β-tin Si in I4$_{1}$/amd, #141 by PET-OMat-S (machine-learned potential) -> cell volume per atom 15.3 Å3/atom; vs observed: Si (Fd-3m): volume 20.02 Å³/atom (diffraction)
TiNb$_{2}$C$_{3}$ in P$\bar{3}$m1, #164 by GGA-PBEsol -> incompressibility 301 GPa
AlBNAs in R3m, #160, (10$\bar{1}$0) biaxial strain, ε = +2.4% by PET-OMAD-S (machine-learned potential) -> ΔE vs. the undeformed cell 14.33 meV atom⁻¹, mean in-plane normal stress in the tension-positive convention 7.481 GPa
NbGa3 in I4/mmm, +0.75% biaxial strain in the (001) plane by DFT-LDA -> DOS near E$_{F}$ (about ±0.2 eV) 0.157 states/eV per atom, avg. Fermi velocity v$_{F}$ 3.503 10⁵ m/s, ΔE vs. the undeformed cell 1.898 meV atom⁻¹, mean in-plane normal stress in the tension-positive convention 2.655 GPa
MoWAl$_{6}$ in P4/mmm, #123 by r2SCAN meta-GGA -> DOS near E$_{F}$ (about ±0.2 eV) 0.676 states/eV per atom
ScAlN$_{2}$ in P$\bar{4}$m2, #115, +2% (001) biaxial strain, out-of-plane dimension fixed by HSE03 -> computed band gap E$_{g}$ 3.19 eV
TaNbC in P3m1, #156 by r2SCAN meta-GGA -> E$_{form}$ -0.68 eV atom⁻¹
orthorhombic FeS$_{2}$, -1.5% [001] uniaxial strain by HSE06 hybrid DFT -> computed min. direct gap 2.790 eV
Pt$_{5}$GaP in P4/mmm, #123 by GGA-PBEsol (remark: without LO-TO splitting) -> highest-frequency Γ mode without LO–TO splitting 364 cm^-1
fcc Pt by DFT-LDA -> DOS near E$_{F}$ (about ±0.2 eV) 1.729 states/eV per atom, avg. Fermi velocity v$_{F}$ 4.474 10⁵ m/s, direction-averaged Drude plasma frequency 9.019 eV, ρ$_{0λ}$ averaged over transport directions 3.404 10⁻¹⁶ Ω m²; vs observed: plasma energy 5.15 eV (Drude fit by eye to infrared optical constants)
InGaBP$_{3}$ in Imm2, #44 by r2SCAN meta-GGA -> cell volume per atom 18.7 Å3/atom
MgPd$_{3}$ in Pm$\bar{3}$m, #221, at the lattice parameters of LaPd$_{3}$ by GGA-PBEsol -> mean NN distance 2.935 Å, mean distance between the magnesium site and the 12 closest atoms 2.935 Å